First-principles data

Crystal, Space group, Case, Theory, E_form [eV/atom], experimental value
Lu₃BiPd₂N₃, P4/mmm, -, PBE, -1.17, -
MgTiSiO₅, C2/c, -, r2SCAN+U, -3.17, -
HfCoP, Pnma, -, PBE, -1.12, -
triclinic NaCrF₃, -, -, r2SCAN, -2.81, -
Ba₂NiFeO₆, R3̄m, -, r2SCAN, -2.11, -
copper germanium telluride (Cu₂GeTe₃), Cc, -, HSE06, -0.20, "Cu2GeTe3 (phase not stated): formation enthalpy -92 kJ/mol (298 K, EMF)"
Sc2RhAl3, P63/mmc, -, r2SCAN, -0.80, -
Ca₂Cu₃O₅, Cmmm, -, r2SCAN, -1.74, -
Ca₆Ni₈Zn₁₅, Fm3̄m, -, r2SCAN, -0.24, -
zirconium carbide (ZrC), P6₃/mmc, -, PBE, -0.69, ZrC (Fm-3m): formation enthalpy -44.1 kcal/mol (298 K)
Ca₂VO₄, I4/mmm, -, r2SCAN+U, -3.02, -
ScCu₄B, R3m, -, r2SCAN, -0.07, -
β-boron trioxide, -, -, r2SCAN, -2.53, "B2O3 (hexagonal, P3121): formation enthalpy -1273.5 kJ/mol (298 K)"
Y₂ScP₃, P3̄m1, -, r2SCAN, -1.79, -
BaCaAl4O8, Imm2, -, HSE06, -3.18, -
NaSnTeI, P4/mmm, -, r2SCAN+rVV10, -0.86, -
Li2FeSiO4, P21, -, HSE06, -2.37, -
ZrIBr, R3m, -, r2SCAN+rVV10, -1.24, -
NaMn₃O₆, P1, -, PBE, -1.70, -
Ta₃WMoC₄, R3m, -, PBE, -0.41, -
Ti₂CBr₂, R3̄m, -, r2SCAN+D3, -1.26, -
cubic perovskite lanthanum cobaltite, -, -, PBE, -2.18, "LaCoO3 (R-3c): formation enthalpy -1232 kJ/mol (powder, 298.15 K, acid solution calorimetry)"
Mn2CuAu3Al2, Pn-3m, -, PBE, -0.18, -
Zr3CoZn2, P4/mmm, no spin, r2SCAN, -0.24, -
MoBeB, P6₃/mmc, -, r2SCAN, -0.41, -
ReS₂Br₈, C2/m, -, r2SCAN+rVV10, -0.13, -
HgCd₂O₃, C2, -, r2SCAN, -0.97, -
Ba₂InSbSe₅, Cmc2₁, -, r2SCAN+rVV10, -1.40, -
ThUS3, Pnma, -, PBE, -1.71, -
WMnB, P4/m, -, r2SCAN, -0.23, -
NpOsB₄, Pbam, -, r2SCAN, -0.55, -
YMn8Ga4, I-4m2, -, r2SCAN, -0.18, -